DFT results

Within DFT-LDA, WMo (space group P4/mmm) (on the lattice of WRu) is found to have an electronic density of states near the Fermi level (within about 0.2 eV) of 1.117 states/eV per atom and a mean magnitude of the group velocity on the Fermi surface of 5.127 10⁵ m/s.

Within GGA-PBEsol, tetragonal Ba2SnPbO6 (space group No. 123) (under biaxial strain of -3% in the (100) plane) (remark: doubtful) is found to have an electronic density of states near the Fermi level (within about 0.2 eV) of 0.017 states/eV per atom.

wurtzite LiBr was studied in r²SCAN, where its shear sound speed (polycrystalline) equals 1.570 km s⁻¹ and its Debye temperature ΘD from the average sound velocity equals 178.9 K. In experiments on LiBr (Fm-3m), the Debye temperature is 340 K (from measurements near half the Debye temperature). In experiments on LiBr (rock salt, Fm-3m), the transverse speed of sound is 2.059 km/s (300 K, Hill average of single-crystal elastic constants, ultrasonic pulse).

SrBi3 (space group Pm-3m) was studied in MACE-MPA-0 (machine-learned potential), where its formation energy from the elements equals -0.46 eV/atom.

cubic LaAl2 (space group No. 227) (at the lattice parameters of ScAl2) was studied in r²SCAN, where its lowest zone-center optical phonon frequency (negative if imaginary) equals 134.3 cm-1.

rock-salt AgCl (space group No. 225) was studied in B3LYP, where its calculated Eg equals 2.73 eV. Measurements on AgCl (Fm-3m) find a band gap of 3.0 eV.

Within GFN1-xTB (tight binding), monoclinic Ni4GeSi3 (space group No. 6) (under biaxial strain of -1.5% in the (001) plane) (remark: doubtful: it relaxed to a cell whose proportions differ from the given one's by over 8%) is found to have a strain energy of 2.576 meV per atom and a mean in-plane stress σ∥ (positive = tensile) of -1.794 GPa.

Ag2Hg (space group I4/mmm) was studied in PET-OMAD-S (machine-learned potential), where its lowest zone-center optical phonon frequency (negative if imaginary) equals 59.86 cm-1.